NbAg2 in P6/mmm
functional: PBEsol
mean atomic volume: 16.7 Å³/atom

Ca2In4SO7 in R3m, No. 160
functional: SevenNet-0+D3(BJ) (machine-learned potential)
formation enthalpy: -1.95 eV per atom

HgIn4As4Te in R3m, No. 160
functional: r²SCAN
calculated band-gap energy: 0.00 eV

CuAgHgSnS4 in I-4, +0.75% biaxial strain in the (001) plane
functional: HSE06
mean atomic volume: 23.2 Å³/atom

InBiTe2 in R3m, No. 160
functional: PBEsol
second-order elastic constant C44: 20.86 GPa
VRH Poisson's ratio: 0.290
isotropic aggregate V_P: 2.663 km/s
v_t (polycrystal): 1.448 km/s
Θ_D (elastic): 149.7 K

Ni3In in Pm-3m, +1.2% uniaxial strain along [001]
functional: HSE06
mean atomic volume: 13.0 Å³/atom

Ca2Ag3 in P-3m1, No. 164
functional: PET-MAD-S 1.6 (machine-learned potential)
formation enthalpy: -0.12 eV per atom

CaGeS2 in Pm, No. 6
functional: DD-PBE0
calculated band-gap energy: 1.01 eV

ordered ZrS1.5Se0.5 in P3m1, No. 156, on the lattice of Mo2S3Se
functional: LDA
D(E) averaged from about 0.2 eV below to about 0.2 eV above E_F: 0.539 states/eV per atom

V2AlC in R-3m, No. 166
functional: r²SCAN
bulk resistivity at room temperature: 45.5 μΩ·cm
experiment: V2AlC (P63/mmc): resistivity 26 μΩ cm (295 K)

NbAuAl in P-6m2
functional: rev-vdW-DF2
formation enthalpy: -0.28 eV per atom

Mg4ZnS2Se3 in Imm2, No. 44, +1.5% biaxial strain in the (001) plane
functional: PBEsol
ΔE vs. the undeformed cell: 1.573 meV/atom
average in-plane stress (tensile positive): 0.690 GPa

Ge2Sn2S3Se in R3m, No. 160
functional: r²SCAN
remark: doubtful: it relaxed to a cell whose proportions differ from the given one's by over 8%
mean atomic volume: 24.3 Å³/atom

C11b Ti2Pd, +1.5% biaxial strain in the (110) plane, other dimensions held
functional: HSE06
calculated band-gap energy: 0.00 eV

In2GaAsBi2 in Cm, No. 8, on the lattice of In2GaAsSb2
functional: PBEsol+D3(BJ)
D(E) averaged from about 0.2 eV below to about 0.2 eV above E_F: 0.395 states/eV per atom

NbOBr2 in C2, No. 5
functional: r2SCAN+D3(BJ)
mean atomic volume: 23.0 Å³/atom

ReNi2 in Cmcm, No. 63
functional: mBEEF
D(E) averaged from about 0.2 eV below to about 0.2 eV above E_F: 0.675 states/eV per atom

ordered Cs1.5Li1.5P in R-3m, No. 166
functional: MACE-MPA-0 (machine-learned potential)
wavenumber of the lowest-lying optical phonon at the Brillouin zone centre (negative if imaginary): 21.64 cm-1

Pd3In in Pm-3m, No. 221
functional: PBEsol
mean atomic volume: 15.6 Å³/atom

Cu3InGa2Te6 in Cm, No. 8
functional: PET-OMAD-S (machine-learned potential)
formation enthalpy: -0.17 eV per atom

BaCuZnSn in R3m, No. 160, on the lattice of BaCuZnAl
functional: r²SCAN
wavenumber of the lowest-lying optical phonon at the Brillouin zone centre (negative if imaginary): 57.82 cm-1

Ga3AlSeS5 in Cm, No. 8
functional: r²SCAN
direction-averaged hole mass m_h (harmonic mean): 0.901 mₑ

Ag2CoAl3 in P4/mmm, No. 123
functional: PET-OMat-S (machine-learned potential)
wavenumber of the lowest-lying optical phonon at the Brillouin zone centre (negative if imaginary): 54.43 cm-1

Pt3Au2Cu in P-3m1, No. 164, -1.5% uniaxial strain along [1-100]
functional: EAM (force field)
mean atomic volume: 15.0 Å³/atom

Ca2AgO6I in R3, No. 146, +4.5% uniaxial strain along [1-100]
functional: r²SCAN
remark: doubtful: this method may have relaxed the cell to another structure than the given one
wavenumber of the lowest-lying optical phonon at the Brillouin zone centre (negative if imaginary): 41.82 cm-1
ε_∞ (isotropic average): 3.794

GaCl in C2/m, No. 12
functional: M08-SO
calculated band-gap energy: 2.52 eV

NaLiHgSiSe4 in I-4, No. 82
functional: PBEsol
electron band mass: 0.17 mₑ

Mg3SnO in Pm-3m, No. 221
functional: r²SCAN
wavenumber of the lowest-lying optical phonon at the Brillouin zone centre (negative if imaginary): 159.5 cm-1

PbZn3TeSe3 in Pm, No. 6
functional: HISS
mean atomic volume: 26.9 Å³/atom

ordered Si0.5Sn0.5 in P63mc, No. 186, at 2 GPa
functional: PBEsol
wavenumber of the lowest-lying optical phonon at the Brillouin zone centre (negative if imaginary): 39.49 cm-1
mean phonon thermal conductivity κ_ph at a temperature of 300 K: 52.99 W m⁻¹ K⁻¹
300 K lattice thermal conductivity (LTC) transverse to the c axis: 55.43 W m⁻¹ K⁻¹
c-axis phonon thermal conductivity κ_ph at T = 300 K: 48.12 W m⁻¹ K⁻¹
average κ_L at 300 K (isotopically pure): 61.50 W m⁻¹ K⁻¹

SbNSe in P21/c, No. 14
functional: PET-OMAD-S+D3(BJ) (machine-learned potential)
remark: doubtful: the cell isn't fully relaxed
formation enthalpy: 0.03 eV per atom

LaZnAl in Ima2, No. 46
functional: r²SCAN
remark: doubtful
electron-phonon coupling strength λ: 0.239
average distance an electron travels between collisions at 300 K: 8.248 nm